First-principles data

Formula  Symmetry  Case  Method  Remark  Result  observed
HfAl7  Fm-3m  -  DFT-PBEsol  -  lowest optical phonon at the zone centre (negative if imaginary) 88.06 cm⁻¹; electron-phonon coupling constant λ 0.586; electrons' mean free path at 300 K 6.987 nm  -
AgHfPdSi2  I-4m2, no. 119  -  PET-OMat-S (machine-learned potential)  -  bulk modulus 147 GPa  -
Ba3Mg2  P-3m1  -  AM05  -  density of states within about 0.2 eV of the Fermi level 1.344 states/eV per atom  -
Ge2Ni2PdW  P4mm, no. 99  -  SCAN  -  density of states within about 0.2 eV of the Fermi level 0.734 states/eV per atom  -
HfPd8Zr3  Immm, no. 71  -  PET-OMAD-S (machine-learned potential)  -  lowest optical phonon at the zone centre (negative if imaginary) -30.56 cm⁻¹  -
BaCo2Sb2  I4/mmm, no. 139  keeping the BaRh2Sb2 lattice  PET-OMat-S (machine-learned potential)  without LO-TO splitting  highest zone-center phonon 219 cm-1  -
CaMgNb2B8  Immm  -  DFT-PBEsol  -  bulk modulus 195 GPa  -
AlAs3Ga3P  Pmm2, no. 25  under biaxial strain of -1.5% in the (001) plane  DFT-PBEsol  doubtful  static dielectric constant 14  -
RuTiZr  I4mm, no. 107  -  PET-OMat-S (machine-learned potential)  -  shear modulus (Hill average) 60.90 GPa; Young's modulus (Hill average) 160.4 GPa; elastic constant C11 265.0 GPa; elastic constant C12 86.11 GPa; elastic constant C13 101.5 GPa; elastic constant C33 208.0 GPa  -
r-boron nitride  R3m, no. 160  -3% strain applied along the [11-20] axis  TPSSh  -  theoretical smallest direct gap 5.731 eV  BN (hexagonal (h-BN), P63/mmc): smallest direct gap = 6.4 eV (film, 300 K, photocurrent spectroscopy)
BaLa2Se5Zn  I4/mcm, no. 140  -  B3LYP  -  theoretical smallest direct gap 2.206 eV  -
silver zinc phosphate  I-4, no. 82  -  DFT-HSE06  -  electron effective mass 0.45 m_e  -